DFT results

Calculations on a (001) slab of monoclinic MgCaO4 (P2_1/c, #14) (7.8 Å thick film) with PBE yield an electron affinity of 1.35 eV.

With PBEsol, we obtain for Al2B2SbP3 (Fmm2) a mean distance from P to its 4 nearest neighbours of 2.194 Å.

Calculations on orthorhombic CaSrH4 (Pmc2_1, #26) with PBEsol (remark: without LO-TO splitting) yield a highest zone-center phonon frequency of 1103 cm-1.

With PBEsol, we obtain for Sn substituting for Al (site 2 of 5) in NbTiAl10 (P312) (1 in 30) a substitution energy of 0.39 eV.

With PBE+rVV10L, we obtain for a (110) slab of monoclinic RhMnP4 (P2/m, #10) (7.3 Å thick film) (remark: doubtful) a density of states within about 0.2 eV of the Fermi level of 0.668 states/eV per atom.

Calculations on the (100) surface of Pt2Si (I4/mmm) (7.9 Å film) with PBEsol yield a work function of 5.30 eV. Experimentally, Pt2Si (I4/mmm) has a work function of 5.6 eV (approximate mid-value of reported values).

Calculations on oxygen substituting for hydrogen (O(H)) in tetragonal RbKH2 (P4/mmm, #123) (x_O = 25%) with PBEsol yield a lattice constant a of 3.360 Å, a lattice constant c of 6.812 Å, a mean distance from the doped site to its 14 nearest neighbours of 3.109 Å and a change in volume per atom of -4.995 %.

With r2SCAN+SOC, we obtain for a film with its surfaces parallel to the (10-11) planes of Cu2Th (thickness ≈ 10 Å) a work function of 3.20 eV.

With PBEsol, we obtain for orthorhombic Ti2SrBaO6 (Pmm2, #25) a volume of 12.2 Å³/atom.

With PBEsol, we obtain for the (010) surface of Al2GaAs3 (Imm2) (12.2 Å film) (remark: doubtful: it includes the strain energy of another functional's geometry) a surface energy of 0.84 J/m2.

Calculations on cubic BiSb (Pm-3m, #221) with r2SCAN+SOC (remark: doubtful: it includes the strain energy of another functional's geometry) yield an energy of mixing from Sb and Bi in the Im-3m structure of 4.130 meV/atom.

Calculations on a two-dimensional crystal of orthorhombic Sb2Se3 (Pnma, #62) (1-layer-thick film) with HSEsol yield an electron affinity of 4.31 eV. Experiment gives Sb2Se3 (Pnma) an electron affinity of 4.15 eV.

Calculations on cadmium substituting for aluminum (Cd(Al)) in tetragonal Al2GaYN4 (P-42m, #111) (1 out of 8) with PBEsol yield a lattice constant a of 4.658 Å, a lattice constant c of 4.667 Å, a mean distance from the doped site to its 4 nearest neighbours of 2.254 Å and a change in volume per atom of 2.273 %.

Calculations on AuCuSn2 (Imm2) with PBE yield a formation energy of -0.11 eV/atom.

With PBEsol, we obtain for tetragonal GaSc2YN4 (I-4m2, #119) a computed band gap of 0.57 eV.

Calculations on a neutral antimony-on-tellurium antisite (Sb(Te)) (3-fold site) in a sheet of Sb2Te3 (35-atom supercell) with PBE (remark: doubtful) yield a net spin moment of the cell of 0.436 μB and a largest spin moment on one atom of 0.015 μB.

Calculations on a (110) slab of rutile GeO2 (P4_2/mnm, #136) (9.4 Å thick film) with HSE06@PBE yield a computed band gap of 3.05 eV. As measured, bulk GeO2 (rutile, P42/mnm) has a band gap of 4.68 eV.

With PBEsol+SOC, we obtain for monoclinic Sn2Al2WTi (Cc, #9) a density of states within about 0.4 eV of the Fermi level of 0.544 states/eV per atom.

With r2SCAN, we obtain for carbon substituting for nitrogen (C(N)) (next to 3 Ga and 1 Sc) in hexagonal ScGa2N3 (P6_3mc, #186) (1 out of 24) a net spin moment of the cell of 1 μB and a largest spin moment on one atom of 0.449 μB.

Calculations on the (0001) surface of GaAlO3 (R-3) (4.5 Å film) with PBE yield a surface energy of 1.00 J/m2.

With r2SCAN+D3(BJ), we obtain for a sheet of VF4 (P21/c) (1 layer) a net magnetic moment of 0.20 μB/atom.

Calculations on a two-dimensional crystal of Ga2In2Te3Se with PBEsol (remark: doubtful) yield an electron affinity of 3.81 eV.

Calculations on orthorhombic SnTiS4 (Imma, #74) with PBEsol (remark: without LO-TO splitting) yield a highest zone-center phonon frequency of 356 cm-1.

With PBE, we obtain for a two-dimensional crystal of Pb4SO3 a formation energy of -0.81 eV/atom.

Calculations on LuScGe2O7 (C2) with MACE-MPA-0 (machine-learned potential) yield a shear modulus (Hill average) of 51.26 GPa, a Young's modulus (Hill average) of 137.1 GPa, a highest zone-centre vibration of the computed cell of 876.2 cm⁻¹, a Poisson's ratio (Hill average) of 0.337, a longitudinal speed of sound in a polycrystal of 6.183 km/s and a transverse speed of sound in a polycrystal of 3.068 km/s.

Calculations on a (100) slab of orthorhombic VTiO4 (Pmn2_1, #31) (3.7 Å thick film) with PBE+U (remark: doubtful: the result may owe much to the strain of another method's geometry) yield an ionization energy of 5.14 eV.

With LDA, we obtain for a (0001) slab of rhombohedral InScO3 (R-3, #148) (19.2 Å thick film) (remark: doubtful: it includes the strain energy of another functional's geometry) a surface energy of 1.46 J/m2.

Calculations on a (11-20) slab of trigonal AlIn2P2As (P3m1, #156) (8.2 Å thick film) with PBEsol yield an electron affinity of 4.08 eV.

With r2SCANh, we obtain for hexagonal CrSi2 a computed widest gap near the Fermi level of 1.262 eV and a computed gap between filled and empty levels of 1.262 eV. Measurements on CrSi2 (P6222) find a band gap of 0.4 eV (hexagonal C40, quoted from earlier experiments).

With PBEsol, we obtain for a (11-20) slab of trigonal SnGe (P3m1, #156) (hydrogen-terminated film, 6.5 Å thick) a computed smallest direct gap of 1.002 eV.

With r2SCAN+rVV10, we obtain for hexagonal Ga2SeS (P-6m2, #187) a lattice constant a of 3.669 Å and a lattice constant c of 15.79 Å.

With PBE, we obtain for carbon substituting for nitrogen (C(N)) (site 4 of 4) in alpha-Si3N4 (1 out of 16) a net spin moment of the cell of 1 μB and a largest spin moment on one atom of 0.230 μB.